compound; space group; system; method; remark; result; measured
ordered FrZn0.5Cd0.5As; P-6m2, hexagonal; superlattice, 1/1 stacking; PET-MAD-S 1.6 (machine-learned potential); -; "elastic constant C44 9.87 GPa; ν_VRH 0.274; polycrystalline longitudinal elastic wave velocity vl 2.882 km s⁻¹; shear sound speed (polycrystalline) 1.607 km s⁻¹; Debye temperature from elastic constants 163.9 K"; -
ScSF; P4/nmm, tetragonal; -; RPA@r²SCAN; -; enthalpy of formation -3.00 eV/atom; -
YSi3 (yttrium silicide); Cmcm, orthorhombic; -; HISS; -; computed bandgap 0.00 eV; -
GdNiSn; P63/mmc; -; PET-OMat-S (machine-learned potential); -; "arithmetic mean of the Voigt and Reuss shear moduli 34.55 GPa; isotropic Young's modulus in the Voigt–Reuss–Hill (VRH) scheme 90.14 GPa; elastic constant C11 149.7 GPa; elastic constant C12 86.64 GPa; elastic constant C13 56.40 GPa; elastic constant C33 70.87 GPa"; -
LuKF4 (lutetium potassium fluoride); P4/mmm, tetragonal; -; SevenNet-l3i5 (machine-learned potential); -; V/N 14.9 A^3/atom; -
NbCrN (niobium chromium nitride); P4/nmm, tetragonal; -; OFR2; -; computed bandgap 0.00 eV; -
Ta3Nb3Pt2; R32; 1 + 1 superlattice; TPSS; -; DOS within ~0.4 eV of EF 1.024 states/eV per atom; -
Ta-Rh-Cu compound TaRhCu; I4mm, tetragonal; -; mBEEF; -; computed bandgap 0.00 eV; -
cubic perovskite lead metastannate; -; -; HSE06@PBE; -; computed bandgap 3.09 eV; PbSnO3 (Fd-3m): band gap 2.8 eV (powder, UV-vis diffuse reflectance)
MgSnSi2O6; -; freestanding sheet; HSE12; -; computed bandgap 4.75 eV; -
ZrTaSeTe3; P3m1, trigonal; -; r2SCAN meta-GGA; -; DOS within ~0.4 eV of EF 0.414 states/eV per atom; -
LiBSe2; I-42d, tetragonal; -; MS-PBEl; doubtful: it includes the strain energy of another functional's geometry; enthalpy of formation -0.59 eV/atom; -